Calculations on Ti$_3$HfO$_8$ [C2/m] (applied [100]–[010] shear of +2.25%) with DFT-PBEsol (remark: doubtful) yield a mean electron effective mass of 0.90 m_e. With HSE06@PBE, we obtain for ZnCdS$_2$ [P3m1] a calculated band gap of 2.4 eV. Calculations on Sn$_2$ZnNi [P$\bar{3}$m1] (-3% biaxial strain parallel to (0001), zero out-of-plane strain) with DFT (LDA) yield a lowest optical phonon at the zone centre (negative if imaginary) of 154.2 cm⁻¹. With PET-OMat-S (machine-learned potential), we obtain for Pb$_3$Se$_2$Te [C2/m] ((001) plane strained biaxially by +2%) an energy relative to the unstrained cell of 5.011 meV/atom and a mean in-plane stress, positive in tension of 1.220 GPa. Calculations on AlNb$_4$C$_3$ [P6$_3$/mmc] ((11$\bar{2}$0) plane strained biaxially by -2.25%) with PET-OMAD-S (machine-learned potential) yield an energy relative to the unstrained cell of 15.78 meV/atom and a mean in-plane stress, positive in tension of -9.024 GPa. With r2SCAN+rVV10, we obtain for MoTiZr$_2$Se$_8$ [P2/m] (remark: doubtful: it includes the strain energy of another functional's geometry) a formation energy of -1.2 eV/atom. In experiments on Si0.5Ge0.5 (alloy, amorphous), the optical gap is 1.43 eV (film, hydrogenated a-Si,Ge:H, about 50 at.% Ge, magnetron sputtered, Tauc plot). Calculations on zinc-blende SiGe [F-43m] with DFT-HSE06 yield a calculated band gap of 1.1 eV. With PW91, we obtain for Sn$_2$Nb$_3$Ta$_3$ [Pmm2] a calculated band gap of 0.0 eV. Calculations on Al$_2$InSb$_3$ [P1] (ε_[001] = +4.5%, uniaxial) with r2SCAN0 yield a calculated smallest direct gap of 2.082 eV. With r2SCAN+rVV10, we obtain for BaO2 [I4/mmm] (on the lattice of SrO2) an elastic constant C33 of 294.5 GPa, an elastic constant C44 of 22.64 GPa and a Poisson's ratio (Hill average) of 0.360. With PET-OMat-S (machine-learned potential), we obtain for PtTe$_2$ (platinum ditelluride) [Pa$\bar{3}$] a longitudinal speed of sound in a polycrystal of 3.332 km/s, a transverse speed of sound in a polycrystal of 1.361 km/s and an elastic Debye temperature of 157.1 K. With DFT-r2SCAN, we obtain for Ga4N3P [P3m1] a calculated band gap of 0.0 eV. Calculations on CdYRbN$_2$ [P$\bar{4}$m2] with PET-MAD-S 1.6 (machine-learned potential) yield a formation energy of -0.5 eV/atom. Experimentally, unstrained AlAs (F-43m) has a volume of 22.67 Å³/atom (diffraction). With DFT-PBEsol, we obtain for wurtzite AlAs [P63mc] (-1.2% uniaxial strain along [11-20]) a volume of 23 Å³/atom. When ZnO (F-43m) is measured, the band gap is 3.27 eV (zinc blende). Calculations on B3 zinc(II) oxide with HSE06@PBE yield a calculated band gap of 2.4 eV. With DFT-PBEsol, we obtain for a free-standing 2D crystal of NbOS (biaxial strain ε$_∥$ = +1.2%) a work function of 6.1 eV.